Calculated properties

| formula | symmetry | case | theory | remark | calculated energy gap [eV] | experiment |
|---|---|---|---|---|---|---|
| SrLaRu2Ge2 | P4mm | - | MS0 | - | 0.00 | - |
| ordered TiSi0.5Ge1.5 | C2 | - | hybrid DFT (HSE06) | - | 0.00 | - |
| Li2InAlS2Se2 | P1 | - | hybrid DFT (HSE06) | - | 3.52 | - |
| ordered Cd0.25Hg0.25Zn0.5S | I-42m | cell parameters taken from MgHgZn2S4 | DFT (PBEsol) | - | 0.98 | - |
| wurtzite CdSe | P63mc | - | HSEsol | - | 1.49 | band gap = 1.75 eV (wurtzite, 298 K) |
| PdAu2Zn | P4mm | - | r²SCAN+rVV10 | - | 0.00 | - |
| Al3As2Sb | Cmc2_1 | cell parameters taken from Ga3As2Sb | LMBJ | - | 1.75 | - |
| Cd3Se2Te | P3m1 | +3% biaxial strain in the (0001) plane | PBE0 | - | 1.67 | - |
| KAgBr2 | P4/nmm | - | hybrid DFT (HSE06) | - | 2.82 | - |
| ordered SrMg0.5Zn0.5 | P4/mmm | - | hybrid DFT (HSE06) | - | 0.00 | - |
| TiNbAl6 | C2/m | - | DFT (r2SCAN) | - | 0.00 | - |
| ordered Cd0.8Hg0.2Se0.2Te0.8 | I-4 | - | B3LYP | - | 1.33 | - |
| cotunnite-type lead(II) bromide | - | - | DD-RSH-CAM | - | 4.46 | optical gap = 3.97 eV (8 K, polarized reflectance) |
| Ti6VMoC4 | R3m | - | DFT (PBEsol) | - | 0.00 | - |
| SrIrZn2 | R3m | - | HSE12s | - | 0.00 | - |
| CsSrSb | P4/nmm | - | optB88-vdW | - | 1.31 | - |
| WAl | P-1 | cell parameters taken from WPt | DFT (PBEsol) | - | 0.00 | - |
| Na2YAgI5Br | P1 | - | hybrid DFT (HSE06) | - | 4.14 | - |
| Y2LuAlS6 | R3 | - | WC | - | 2.12 | - |
| V3PtS3Se5 | P3m1 | - | DFT (r2SCAN) | - | 0.00 | - |
| Zr3Te5Se | R3 | cell parameters taken from Pt3Te5Se | HSE06+D3(BJ) | - | 0.00 | - |
| cubic Pt3Al | - | ε_biax = -3.6% in the (001) plane, all other strains zero | hybrid DFT (HSE06) | - | 0.00 | - |
| Ga3BN4 | P-43m | - | hybrid DFT (HSE06) | - | 3.91 | - |
| ordered PbSe0.5S0.5 | C2/m | - | hybrid DFT (HSE06) | - | 0.82 | PbSe0.5S0.5 (alloy, Fm-3m): band gap = 0.33 eV (300 K) |
| BiSbNb2O8 | P-1 | - | DD-RSH-CAM | - | 4.30 | - |
| Ba2PdAuP2 | P-6m2 | at 4 GPa | DFT (LDA) | - | 0.00 | - |
| AgCNS | C2/c | at 4 GPa | MN15 | - | 4.74 | AgCNS (C2/c): band gap = 3.4 eV (powder, nanostructure, diffuse reflectance) |
| Cs2BaCl4 | I4/mmm | - | hybrid DFT (HSE06) | - | 5.86 | - |
| aluminium monoxide | I4/mmm | - | DFT (r2SCAN) | - | 3.00 | - |
| Cs5F4Cl | C2/m | - | AM05 | - | 5.13 | - |
| YCoSi | P4/nmm | - | HISS | doubtful: it relaxed to a cell whose proportions differ from the given one's by over 8% | 0.00 | - |
| KHg2InSe4 | I222 | - | ωB97X | - | 6.28 | - |